{"compound": "SrYPd2", "space_group": "P21/m", "method": "r²SCAN+rVV10", "bulk modulus [GPa]": 63}
{"compound": "orthorhombic Fe5Ir", "space_group": "Cmmm", "method": "r2SCAN", "net magnetic moment [μB/atom]": 2.44}
{"compound": "Ba3Bi5", "space_group": "Fdd2", "method": "r²SCAN+rVV10", "net magnetic moment [μB/atom]": 0.00}
{"compound": "cubic Th2C", "space_group": "Fd-3m", "method": "r2SCAN", "volume [Å³/atom]": 25.0}
{"compound": "cubic CsNbN2", "space_group": "Fd-3m", "system": "(111) surface", "method": "r2SCAN", "remark": "may be polar", "surface energy [J/m2]": 1.18}
{"compound": "ScNi4P3", "space_group": "P4/mmm", "method": "r2SCAN", "density [g/cm³]": 6.21, "energy above competing phases [meV/atom]": 22, "cohesive energy [eV/atom]": 4.93, "states at Fermi level [per eV per atom]": 0.55}
{"compound": "chalcopyrite CuBSe2", "method": "the study of doping limits (r²SCAN, against HSE06's band edges)", "n-type doping limit below the conduction-band bottom [eV]": 1.86, "p-type doping limit above the valence-band top [eV]": -1.03}
{"compound": "HfNb3C4", "space_group": "R-3m", "method": "r2SCAN", "bulk modulus [GPa]": 295}
{"compound": "monoclinic Na3LiGa4Se6", "space_group": "C2/m", "method": "r²SCAN+rVV10", "volume [Å³/atom]": 23.2}
{"compound": "orthorhombic CaNiIn4", "space_group": "Cmcm", "lab value": "volume = 22.13 Å³/atom (diffraction)", "method": "r2SCAN", "volume [Å³/atom]": 22.4}
{"compound": "Lu2CCl2", "space_group": "R-3m", "method": "HSE06+D3", "calculated least direct gap [eV]": 1.84, "calculated band gap with spin-orbit coupling [eV]": 1.68, "density [g/cm³]": 7.30, "energy above competing phases [meV/atom]": -49}
{"compound": "orthorhombic PrNiGe3", "space_group": "Cmmm", "system": "(131) surface", "method": "r2SCAN", "remark": "on (131), C next to Ni and Pr, H to Ge, Ni and Pr", "energy of CH4's fragments side by side in r2SCAN [eV]": 0.52}
{"compound": "cubic Be15WS16", "space_group": "I-43m", "method": "HSE06", "calculated band gap [eV]": 1.16}
{"compound": "monoclinic Ca7MgZr12O32", "space_group": "Cm", "method": "r2SCAN", "net magnetic moment [μB/atom]": 0.00}
{"compound": "tetragonal ZnBeSi2N4", "space_group": "I-4", "method": "r2SCAN", "mean electron effective mass [m_e]": 0.45}
{"compound": "hexagonal ScRuSi", "system": "(11-21) surface", "method": "r2SCAN", "adsorption energy of H by r2SCAN [eV]": -1.128}
{"compound": "monoclinic Ni2Te3O8", "space_group": "C2/c", "system": "(001) surface", "method": "r2SCAN", "surface energy [J/m2]": 0.51}
{"compound": "Hg3SeS2", "space_group": "Cc", "system": "neutral Hg vacancy", "method": "r2SCAN", "change of the net moment by a vacancy [μB]": 0.00}
{"compound": "BaPt2Ga2", "space_group": "P21/c", "system": "(110) surface", "method": "r2SCAN", "adsorption energy of whole H2 in r2SCAN [eV]": -0.09}
{"compound": "orthorhombic BaMg5Hg2", "space_group": "Immm", "method": "r2SCAN", "net magnetic moment [μB/atom]": 0.00}
{"compound": "WAl31Bi16P16", "space_group": "C2", "method": "HSE06", "calculated band gap [eV]": 0.63}
{"compound": "orthorhombic Na7Sr8CaMn8H48", "space_group": "F222", "method": "r2SCAN", "volume [Å³/atom]": 11.2}
{"compound": "monoclinic TlSmW2O8", "space_group": "C2/c", "method": "r2SCAN", "density [g/cm³]": 8.58, "energy above competing phases [meV/atom]": -36}
{"compound": "orthorhombic La2Te2S", "space_group": "Pnma", "method": "r²SCAN+rVV10", "density [g/cm³]": 6.10, "energy above competing phases [meV/atom]": 14, "cohesive energy [eV/atom]": 5.41}
{"compound": "HfGeO4", "space_group": "I41/amd", "lab value": "HfGeO4 (I41/a): volume = 10.34 Å³/atom (diffraction)", "method": "HSE06", "volume [Å³/atom]": 11.6}
{"compound": "monoclinic Ti12Ge6Si6B", "space_group": "Pm", "system": "non-spin-polarized", "method": "r2SCAN", "density [g/cm³]": 5.26, "cohesive energy [eV/atom]": 5.18, "states at Fermi level [per eV per atom]": 0.372}
{"compound": "FeSi-type chromium monosilicide", "system": "(110) surface", "method": "r2SCAN", "surface energy [J/m2]": 2.03}
{"compound": "monoclinic PrTa3O9", "space_group": "P2_1/m", "method": "r2SCAN", "bulk modulus [GPa]": 145}
{"compound": "tetragonal NiZnAl4", "space_group": "I4_1/amd", "system": "wavelength: 633, thickness: 10", "method": "r2SCAN", "least plasma energy over polarisations [eV]": 6.91, "ratio of the second-greatest to the greatest of the three principal plasma energies": 0.95, "reflectance at 633 nm [%]": 29, "plasmonic quality −ε1/ε2 at 633 nm": 0.00, "lightness L*": 70, "redness a*": -3}
{"compound": "Mg3Pt4Al", "space_group": "P4/mmm", "method": "r2SCAN", "volume [Å³/atom]": 15.2}
{"compound": "orthorhombic Ba2Al3Si", "space_group": "Pmm2", "method": "r2SCAN", "shear modulus [GPa]": 35, "Young's modulus [GPa]": 82}
{"compound": "hexagonal Tb4TeSe3", "space_group": "P6_3/mmc", "method": "r²SCAN+rVV10", "bulk modulus [GPa]": 85}